Calculated properties

## LaSc3S4 (No. 221), +1.5% biaxial strain in the (001) plane
SCAN+rVV10 results
volume: 20.4 Å³ per atom

## HfNb3AuIn (No. 1)
HSE12s results
volume: 18.9 Å³ per atom

## Ni3AgAu2In6 (No. 148)
PBEsol results
volume: 19.3 Å³ per atom

## Ga3Al2P3Sb2 (No. 44), -3% biaxial strain in the (001) plane
r2SCAN results
volume: 22.7 Å³ per atom

## LaPdGa2Si (No. 107)
r2SCAN+rVV10+SOC results
volume: 19.2 Å³ per atom

## LiZrPtGa (F-43m), +1.5% biaxial strain in the (001) plane
PET-MAD-S 1.6 (machine-learned potential) results
volume: 15.9 Å³ per atom

## Al3Si2N3O4 (No. 119)
r2SCAN results
volume: 8.8 Å³ per atom

## TaWMo2N4 (P-3m1), at 3 GPa
SevenNet-0 (machine-learned potential) results
volume: 10.4 Å³ per atom

## RbSrCaO6I (No. 146), at 2.5 GPa
PBEsol0 results
volume: 15.1 Å³ per atom

## Mg4ZnCu3 (No. 123)
PET-MAD-S 1.6 (machine-learned potential) results
volume: 15.7 Å³ per atom

## γ′-Pt3Al, -1.5% uniaxial strain along [111]
mBEEF results
volume: 14.0 Å³ per atom

## zinc blende CdSe
Stillinger-Weber (force field) results
volume: 27.7 Å³ per atom
measured: CdSe (P63mc): volume 28.05 Å³/atom (diffraction)